Calculated properties

crystal & symmetry & case & observed & functional & volume [Å³ per atom] \\
\hline
VPt & P4/mmm & uniaxial strain ∥ [001]: -1% & unstrained VPt (P4/mmm): volume 14.08 Å³/atom (diffraction) & PET-OMat-S (machine-learned potential) & 14 \\
K2MgZrS4 & P2/m & - & - & Hartree-Fock & 25 \\
SrCeHg2 & P4/mmm & - & - & r2SCAN & 30 \\
CsPbTlCl6 & P312 & - & - & r2SCAN & 38 \\